First-principles data

We ran optB88-vdW on ordered Si$_{0.5}$Ge$_{0.25}$Sn$_{0.25}$ (space group P$\bar{6}$m2, No. 187) (+2.4% biaxial strain in (0001), no Poisson relaxation) and found that its density of states within about 0.2 eV of the Fermi energy is 0.112 states/eV per atom. We ran EAM (force field) on Co$_{2}$NiPt$_{3}$ (space group P$\bar{3}$m1, No. 164) and found that its elastic stiffness constant C$_{44}$ is 37.63 GPa, its Poisson's ratio ν$_{H}$ in the Hill approximation is 0.416, its polycrystalline longitudinal elastic wave velocity v$_{l}$ is 4.049 km/s, its aggregate shear-wave velocity V$_{S}$ is 1.538 km/s and its θ$_{D}$^el is 224.5 K. When ordered AlP$_{0.5}$As$_{0.5}$ (space group R3m, No. 160) is calculated with PBEsol, the lowest optical-branch frequency at the BZ center (negative for an imaginary mode) is 85.19 cm⁻¹ and the mean electronic dielectric constant ε$_{∞}$ is 8.897. We ran PBE0 on WMo3O12 (space group Pm) (+1.5% biaxial strain in the (001) plane) and found that its calculated lowest direct bandgap is 4.561 eV. When theta-aluminum(III) oxide (shear strain of +4.5% between the [010] and [100] directions) is calculated with HSE06@PBE, the calculated energy band gap is 6.63 eV. Experiment gives unstrained Al2O3 (θ, C2/m) a band gap of 7.4 eV. We ran rVV10 on Ta$_{2}$Si$_{4}$C$_{5}$ (space group R$\bar{3}$m, No. 166) (P = 3 GPa) and found that its density of states within about 0.4 eV of the Fermi energy is 0.181 states/eV per atom. When half-Heusler HfNiPb is calculated with PBE (remark: doubtful: the gap is so narrow that the bands may be inverted), the effective mass of electrons is 0.51 m₀. When a free-standing 2D crystal of TaWS$_{4}$ is calculated with PBEsol, the E$_{vac}$ − E$_{F}$ is 5.88 eV. We ran PBEsol on TaMoW$_{2}$ (space group Pmmm, No. 47) and found that its cell volume per atom is 16.0 Å3/atom. When HfMo$_{3}$N$_{4}$ (space group P$\bar{3}$m1, No. 164) is calculated with SevenNet-0 (machine-learned potential), the cell volume per atom is 10.6 Å3/atom. When Cu$_{3}$Al$_{5}$ (space group Pm, No. 6) (-1% [100] uniaxial strain) is calculated with PBE, the cell volume per atom is 14.4 Å3/atom. When 1T-HfS2 (space group P-3m1) (+1.5% biaxial strain in the (0001) plane) is calculated with PBE+D3(BJ) (remark: without LO-TO splitting), the highest-frequency Γ mode without LO–TO splitting is 326 cm⁻¹. As measured, unstrained HfS2 (1T, P-3m1) has a highest zone-centre phonon of 337.4 cm⁻¹ (single crystal, 300 K, Raman scattering). When CoPt$_{3}$Si$_{4}$ (space group Pm, No. 6) is calculated with PET-OMat-S (machine-learned potential) (remark: without LO-TO splitting), the highest-frequency Γ mode without LO–TO splitting is 442 cm⁻¹. When Cu$_{2}$ZnSnO$_{4}$ (space group P$\bar{3}$m1, No. 164) ((0001) in-plane biaxial strain of -1.6%) is calculated with PBEsol, the degree of spin polarisation around E$_{F}$ is -42.25 %, the highest spin magnetic moment among all atomic sites is 0.174 μ_B and the average in-plane normal stress (+ tensile, − compressive) is -2.276 GPa. We ran rev-vdW-DF2 on trigonal GST147 and found that its cell volume per atom is 31.7 Å3/atom. We ran PBE+D3(BJ) on 2H-stannic sulfide and found that its formation energy is -0.53 eV per atom. As measured, it has a formation enthalpy of -153.6 kJ/mol (298 K).